Computed values

Q: What does r²SCAN give for BeSiB2N4 (space group Pmn2_1, no. 31)?
A: The crystal density is 3.38 g/cm3, the ΔE vs. competing phases is 156 meV atom⁻¹ and the cohesive energy E_c is 6.23 eV/atom.

Q: What does LDA give for ZrY2CaNaKSb2SeCl2 (space group P4/nmm, no. 129)?
A: The formation energy from the elements is -1.6 eV/atom.

Task: estimate the HSE06 with spin-orbit coupling where it matters, averaged at 300 K, over all directions result for Mg4InPTe4 (space group P21) (carriers: holes).
Answer: HSE06 mean hole effective mass m_h* 0.86 m_e

Task: estimate the TASK result for Hf3N4 (space group Pnma, no. 62).
Answer: TASK-calculated energy separation between the lowest direct gap and the fundamental gap 0.00 eV

Q: What does r2SCAN+rVV10 give for Th4AgHg (space group I422)?
A: The magnetization M is 0.0 Bohr magnetons per atom.

Task: estimate the DD-r2SCANH with spin-orbit coupling result for Sr3PbSe4 (space group I4/mmm).
Answer: DD-r2SCANH minimum direct gap minus fundamental gap 0.00 eV

Q: What does r²SCAN give for W2ZrB3 (space group Cmcm, no. 63)?
A: The modulus of rigidity (G) is 203 GPa and the Young's modulus E is 494 GPa.

Q: What does HSE06 give for MoO3-II (space group P21/m)?
A: The calculated min. direct gap is 4.23 eV and the calculated band gap with SOC is 3.29 eV.
In the lab, MoO3 (orthorhombic alpha-MoO3, Pnma) shows a smallest direct gap of 3.2 eV (nanostructure, diffuse reflectance spectroscopy). In the lab, MoO3 (orthorhombic, Pnma) shows a band gap of 3.03 eV (powder, UV-vis diffuse reflectance).

Task: estimate the RPBE result for the (001) surface plane of CoScSi (space group P4/nmm, no. 129) (remark: on (001), next to Co, Sc and Si).
Answer: RPBE dissociative adsorption energy of N2 (adjacent fragments) -1.36 eV

Q: What does r²SCAN give for Co2LaLiO5 (space group P2_1/m, no. 11)?
A: The crystal density is 5.99 g/cm3, the ΔE vs. competing phases is 37 meV atom⁻¹ and the cohesive energy E_c is 5.40 eV/atom.

Task: estimate the r²SCAN result for CdK2O2 (space group P2_1/c, no. 14).
Answer: bulk modulus B 45 GPa

Q: What does PBEsol ΔSCF, scaled to measurement give for Al7Gd4Ca2Si3O23N (space group C2, no. 5)?
A: The E_abs(Ce³⁺, lowest 4f→5d) is 2.21 eV and the photon energy of Ce(III) 5d-4f luminescence is 1.92 eV.

Task: estimate the r²SCAN result for Al3CdSb3Te (space group Pmm2, no. 25).
Answer: crystal density 4.64 g/cm3, ΔE vs. competing phases 24 meV atom⁻¹ and cohesive energy E_c 3.04 eV/atom

Q: What does r²SCAN give for GaMnNb4Si2 (space group I4/mcm, no. 140)?
A: The bulk modulus B is 179 GPa.

Task: estimate the r²SCAN result for the (0001) surface plane of PtNi (space group P-3m1, no. 164).
Answer: r²SCAN adsorption energy of H2O -0.26 eV

Task: estimate the r²SCAN result for Gd2La2Si2O7S3 (space group I4_1/amd, no. 141).
Answer: modulus of rigidity (G) 54 GPa and Young's modulus E 140 GPa

Q: What does derived from VASP (r2SCAN), and from the RPA on the lowest face (on RPBE's orbitals, with r2SCAN's relaxation) give for AlZn2Ni4Ge (space group Pmmm, no. 47)?
A: The shear modulus times atomic spacing, normalized by the random-phase approximation (RPA) surface energy is 7.8.

Q: What does r²SCAN give for BiMgNa (space group P-62m, no. 189)?
A: The modulus of rigidity (G) is 21 GPa and the Young's modulus E is 52 GPa.

Q: What does r²SCAN give for HfTi2TaNbC4N (space group Cm)?
A: The crystal density is 9.27 g/cm3, the cohesive energy E_c is 7.60 eV/atom and the density of states at the Fermi level is 0.279 per eV per atom.

Task: estimate the r²SCAN result for Y6CsSi8 (space group Immm, no. 71).
Answer: modulus of rigidity (G) 43 GPa and Young's modulus E 103 GPa

Task: estimate the r²SCAN result for the (001) surface plane of Yb4SiTe2 (space group I-42d, no. 122).
Answer: surface energy 0.7 J m⁻²

Task: estimate the HSE06 result for TaMgYSrO6 (space group P2_1, no. 4).
Answer: calculated min. direct gap 6.06 eV

Task: estimate the RPA on RPBE's orbitals, for r2SCAN's lowest face result for AlGaRe2 (space group P4mm, no. 99).
Answer: surface energy γ (RPA) 1.88 J m⁻²

Task: estimate the r²SCAN result for Zr2TlAsS2 (space group R-3m, no. 166).
Answer: magnetization M 0.0 Bohr magnetons per atom